Formula & Space group & Theory & Volume [Å³/atom] & measured \\
\hline
C14 Laves phase NbFe2 & P63/mmc & MS2 & 12.9 & - \\
HfMo2 & Fd-3m & revPBE+D3 & 17.4 & volume = 17.90 Å³/atom (diffraction) \\
CdCl2-type NiI2 & R-3m & HSE06+D3 & 28.2 & - \\
chalcopyrite copper gallium ditelluride & - & r2SCANh & 27.2 & - \\
alpha-VIr & Cmmm & r²SCAN & 13.6 & volume = 13.67 Å³/atom (diffraction) \\
CeMoO4Cl & Pc & AM05 & 15.2 & volume = 15.71 Å³/atom (297 K, diffraction) \\
scheelite-type SrMoO4 & I41/a & HSE & 14.8 & volume = 14.59 Å³/atom (diffraction) \\
Tl2Cu2SnS4 & Ibam & GGA-PBE & 23.8 & volume = 22.58 Å³/atom (175 K, diffraction) \\
hexagonal P4O10 & R3c & revPBE & 22.6 & volume = 14.48 Å³/atom (diffraction) \\
millerite (nickel sulphide) & R3m & r2SCAN+rVV10 & 13.4 & volume = 13.96 Å³/atom (diffraction) \\
Ba2In2Se5 & Pbca & RPBE & 34.3 & volume = 30.57 Å³/atom (diffraction) \\
bcc elemental iron & Im-3m & MS2 & 10.8 & volume = 11.78 Å³/atom (298 K, diffraction) \\
Tm2ZnS4 & Pnma & BEEF-vdW & 23.6 & volume = 23.21 Å³/atom (diffraction) \\
alpha-calcium dihydride & - & r2SCAN+rVV10 & 11.7 & volume = 12.23 Å³/atom (293 K, diffraction) \\
PbCl2-type barium dibromide & - & HSE & 34.9 & volume = 33.90 Å³/atom (diffraction) \\
K3SmAs2S8 & C2/c & r2SCAN-L & 27.8 & volume = 27.49 Å³/atom (220 K, diffraction) \\